With GGA-PBE, we obtain for V3TaC4 [Pm-3m] a calculated VBM–CBM gap of 0.00 eV.
With HSE06@PBE, we obtain for ZrPbO2Se [P4/mmm] (at 7.5 GPa) a calculated VBM–CBM gap of 1.30 eV.
With GGA-PBEsol, we obtain for AgAuPt2 [P2/m] a calculated VBM–CBM gap of 0.00 eV.
With HSE06@PBE, we obtain for SnRb2F6 [P-3m1] (on the lattice of Cs2SnF6) a calculated VBM–CBM gap of 7.56 eV.
Calculations on PtNi3Ge2Si2 [Pm] (+4.5% biaxial strain in the (001) plane, other dimensions held) with RPBE yield a calculated VBM–CBM gap of 0.00 eV.
Calculations on AlW6Si [Pm-3] with LDA yield a calculated VBM–CBM gap of 0.00 eV.
Calculations on a sheet of FeNiO4 with LDA yield a calculated VBM–CBM gap of 0.00 eV.
Calculations on Sn2MoZrS4Se4 [P3m1] with HSE06 yield a calculated VBM–CBM gap of 0.00 eV.
With HSE06, we obtain for Li2NiW2O8 [P-1] (-1.5% biaxial strain in the (010) plane) a calculated VBM–CBM gap of 4.04 eV.
Calculations on a sheet of InSe with r2SCAN+SOC yield a calculated VBM–CBM gap of 1.93 eV.
Calculations on ordered MgZr0.5Ti0.5O3 [P4/mmm] (at 5 GPa, started as Cmmm) with HSE06 yield a calculated VBM–CBM gap of 2.47 eV.
With LDA, we obtain for MoSeS [C2/m] (-1% biaxial strain in the (100) plane) a calculated VBM–CBM gap of 0.74 eV. In the lab, MoSeS (P3m1) shows an optical gap of 1.68 eV (film, 1 layer, photoluminescence).
With GGA-PBEsol, we obtain for BiScLa2O6 [R3] a calculated VBM–CBM gap of 3.09 eV.
With WC, we obtain for rock salt LaAs [Fm-3m] a calculated VBM–CBM gap of 0.00 eV.
Calculations on half-Heusler BiCoZr with LDA yield a calculated VBM–CBM gap of 1.02 eV.
With PBE0, we obtain for HgCdSe2 [P3m1] (+4.5% shear strain between [1-100] and [0001]) (remark: doubtful: the step to a band edge, which was taken from another method's bands, may not hold here) a calculated VBM–CBM gap of 1.01 eV.